At the r²SCAN level, monoclinic Y<sub>11</sub>Mg<sub>2</sub>Ni<sub>6</sub> (No. 8) shows a density of 4.99 g/cm³, an energy above competing phases of 37 meV/atom, a cohesive energy of 4.27 eV/atom and a states at Fermi level of 1.10 per eV per atom.

According to r²SCAN, tetragonal Li<sub>2</sub>Mn<sub>5</sub>Ga<sub>5</sub> (No. 123) has a volume of 14.4 Å³/atom.

According to r²SCAN+rVV10, cubic Na<sub>6</sub>SbOI (No. 216) has a net magnetic moment of 0.00 μB/atom.

According to r²SCAN+U, orthorhombic Ti<sub>2</sub>VO<sub>5</sub> (No. 63) has a net magnetic moment of 0.38 μB/atom.

At the r²SCAN+rVV10 level, Cu2HgSnTe4 (I-42m) shows a volume of 29.7 Å³/atom.

According to r²SCAN, monoclinic B<sub>9</sub>O (No. 12) has a formation energy of -0.51 eV/atom.

According to r²SCAN, BaMg4GeSi2 (P4/mmm) has a shear modulus of 47.2 GPa and a Young's modulus of 110 GPa.

According to HSE, orthorhombic SrLaCuCoO<sub>5</sub> (No. 25) has a formation energy of -2.13 eV/atom.

Measurements on Sr3P4 (Fdd2) find a volume of 25.90 Å³/atom (diffraction). At the r²SCAN+rVV10 level, Sr3P4 (Fdd2) shows a volume of 25.7 Å³/atom.

At the r²SCAN level, monoclinic NaLiCoS<sub>2</sub> (No. 14) shows a largest atomic moment of 2.26 μB, a magnetisation of 0.00 T and a lead of parallel spins over the best other order of -101 meV per magnetic atom.

At the DD-r²SCANH with spin-orbit coupling level, K2ThCl6 (P-3) shows an excess of the least direct gap over the band gap by DD-r2SCANH of 0.16 eV.

According to r²SCAN, trigonal Ti<sub>2</sub>V<sub>2</sub>AlC<sub>3</sub> (No. 156) has a bulk modulus of 208 GPa.